zirconium molybdenum nitride ZrMoN2 (P-3m1, No. 164), on the lattice of NbMoN2
functional: WC
DOS near EF (about ±0.2 eV): 0.281 states/eV per atom

Fe-Mn-Pt-Ni compound FeMnPtNi (Pmmm, No. 47)
functional: PBE
magnetic moment per atom: 0.0 μ_B/atom

yttrium lutetium aluminum oxide YLuAl2O6 (P-3m1, No. 164), -0.8% biaxial strain in the (0001) plane
functional: PBE
reciprocal of the direction-averaged inverse hole effective mass: 1.206 mₑ
E(ε) − E(0): 1.237 meV/atom
average of the two in-plane principal stresses (tension taken as positive): -1.911 GPa

GaAlNSb (R3m, No. 160)
functional: PBEsol
remark: doubtful
DOS near EF (about ±0.2 eV): 0.346 states/eV per atom

Hf3V2CN4 (R-3m, No. 166)
functional: LDA
ΔHf: -1.7 eV per atom

barium zirconium tin oxide Ba3ZrSn2O9 (Cmmm, No. 65)
functional: PBE
crystallographic density Dx: 6.636 g/cm³
mean NN distance: 2.261 angstrom
a: 5.921 angstrom
unit-cell edge length b: 17.76 angstrom
lattice parameter c: 4.210 angstrom
average nearest-neighbor distance at the 6-coordinate Sn site: 2.094 angstrom

W-Au compound WAu (Pm-3m, No. 221)
functional: PBEsol
remark: without LO-TO splitting
ω_max(Γ): 103 cm^-1

rhenium palladium arsenide RePdAs (P-62m, No. 189)
functional: PBE
DOS near EF (about ±0.2 eV): 0.786 states/eV per atom

lead tin titanium oxide Pb2SnTiO6 (Pmm2, No. 25), +6.75% shear strain between [100] and [010]
functional: r2SCAN
remark: doubtful
reciprocal of the direction-averaged inverse hole effective mass: 0.688 mₑ

tantala (I4/mmm, No. 139)
functional: MACE-MPA-0 (machine-learned potential)
ΔE relative to Pbam: 48.60 meV/atom

MoSeTe, 2D sheet
functional: LDA
min. optical phonon freq. at Γ (imag. as negative): 139.5 cm^-1

As5P3O12 (P1, No. 1)
functional: PBE+D3(BJ)
volume per atom: 15 Å^3/atom

Ge3SiO8 (P2/m, No. 10), +1.6% biaxial strain in the (010) plane
functional: PBEsol
maximum distance from O to its first-shell neighbors: 1.968 angstrom
εzz (z normal to the (010) plane): -0.912 %

Bi-Pd compound BiPd (P2_1/c, No. 14)
functional: SCAN
remark: doubtful: it includes the strain energy of another functional's geometry
ΔE relative to Cmc21: -5.55 meV/atom

MoSSe, 2D sheet, +1.5% biaxial strain in its plane
functional: LAK
remark: doubtful
electron affinity: 4.2 eV

Sc2BiAlO6 (R3)
functional: SevenNet-l3i5 (machine-learned potential)
bulk modulus K: 142 GPa

Al3Ga5O12 (P1)
functional: PBE0@PBE
computed band gap: 5.3 eV

CrMoB8 (C2/m)
functional: PET-OMat-S (machine-learned potential)
volume per atom: 8 Å^3/atom

tantalum niobium phosphide TaNbP2 (Imm2, No. 44), +0.5% biaxial strain in the (010) plane
functional: PET-OMat-S (machine-learned potential)
min. optical phonon freq. at Γ (imag. as negative): 154.3 cm^-1

calcium manganese antimonide CaMn2Sb2 (P-3m1, No. 164), at 6 GPa
functional: HSEsol
largest single-site spin moment (m_max): 4.170 μ_B
expt.: CaMn2Sb2 (P-3m1) at ambient pressure: ordered moment 3.46 μB (for Mn, neutron diffraction)

InGaSSe (P-6m2), +1.5% biaxial strain in the (0001) plane
functional: PET-OMAD-S+D3(BJ) (machine-learned potential)
volume per atom: 24 Å^3/atom

TiNaTeSe (R3m), at 8 GPa
functional: r2SCAN+rVV10
DOS near EF (about ±0.2 eV): 0.600 states/eV per atom
Fermi velocity averaged over the Fermi surface: 3.236 10⁵ m/s

gold tin antimonide AuSn8Sb (C222, No. 21), -0.75% biaxial strain in the (010) plane
functional: SevenNet-l3i5 (machine-learned potential)
volume per atom: 28 Å^3/atom

MgHF (F-43m, No. 216)
functional: TPSS
reciprocal of the direction-averaged inverse hole effective mass: 0.908 mₑ

K2MgSiO4 (F-43m, No. 216)
functional: HSE06@PBE
computed band gap: 4.4 eV

Cu-Co-Pt-Ni compound CuCoPtNi (Pmmm, No. 47)
functional: SevenNet-l3i5 (machine-learned potential)
volume per atom: 12 Å^3/atom

α-tungsten diphosphide, +1.5% shear strain between [010] and [001]
functional: r2SCAN
DOS near EF (about ±0.2 eV): 0.267 states/eV per atom
E(ε) − E(0): 0.855 meV/atom
τ_shear: 1.242 GPa

niobium tungsten selenide NbW3Se8 (Imm2, No. 44), -2% biaxial strain in the (010) plane
functional: PBE+D3(BJ)
maximum distance from Se to its first-shell neighbors: 2.566 angstrom
εzz (z normal to the (010) plane): 0.743 %

indium gallium aluminum nitride InGa2Al2N5 (R3m, No. 160)
functional: PBEsol
reciprocal of the direction-averaged inverse hole effective mass: 0.611 mₑ

BiSb3Te6 (C2/m, No. 12)
functional: r2SCAN+D4
remark: doubtful: it includes the strain energy of another functional's geometry
ΔHf: -0.2 eV per atom

indium scandium aluminum nitride InSc2AlN4 (P-4m2, No. 115)
functional: MACE-MPA-0 (machine-learned potential)
bulk modulus K: 138 GPa

Ge2Bi2Te5 (Cm, No. 8), +3% biaxial strain in the (010) plane, other dimensions held
functional: PBE
E(ε) − E(0): 8.213 meV/atom
average of the two in-plane principal stresses (tension taken as positive): 1.256 GPa